First-principles data

## Hf3TiS8 [P2/m], sheet, 2 layers
r2SCAN+D3(BJ) results
cleavage energy E_cl: 0.4 J m-2

## GaAl₅Sb₆ [Cm], (010) slab, 19.8 Å film
vdW-DF2 results
electron affinity (EA): 3.9 eV

## SnGeSe4 [P2/m], sheet, 4 layers
PBE+D3 results
remark: doubtful: the gap is so narrow that the bands may be crossed or inverted
computed E_g: 0.0 eV

## RuZrP [Pnma], (010) slab, 5.8 Å film
DFT-PBEsol results
electronic DOS in a window of about ±0.2 eV centered on the Fermi energy: 0.663 states/eV per atom

## H₄NBr phase IV, (110) slab, 5.6 Å film
DFT-PBEsol results
electron affinity (EA): 1.8 eV

## Al₃NiCoRh [Immm], Co_Rh⁰ center, 24-atom cell
DFT-PBEsol results
remark: doubtful: the result may have an error that comes from the set-up or the analysis
average outward displacement of the defect's nearest neighbors: -0.027 Å

## Fe₄Zr₃Sb₂ [P31m], V_Zr⁰ center, 27-atom cell, from the pure elements
DFT-PBEsol results
remark: doubtful
defect formation enthalpy ΔH_f: 2.7 eV

## TlRbO [P4/nmm], N_O center, 1 in 8
MACE-MPA-0 (machine-learned potential) results
ΔE_sub: 5.1 eV

## MnPS₃ [C2/m], 2D form, 2 layers
DFT-PBE results
remark: not the ground state
maximum atom-resolved spin moment: 4.190 μ_B

## AuZr₂ [I4/mmm], (100) slab, 5.0 Å film
WC results
remark: doubtful: it includes the strain energy of another functional's geometry
specific surface energy: 1.9 J m-2

## epsilon-GaSe, 2D form, 1 layer
HSE06@PBE results
computed minimum vertical band gap: 2.938 eV
observed: bulk GaSe (P-6m2): smallest direct gap = 2.13 eV (10 K, quoted from Cingolani 1988)

## Ta₂O₅ [Cmmm], (100) slab, 9.7 Å film
HSE06@PBE results
computed E_g: 4.1 eV
observed: bulk Ta2O5 (phase not stated): band gap = 3.9 eV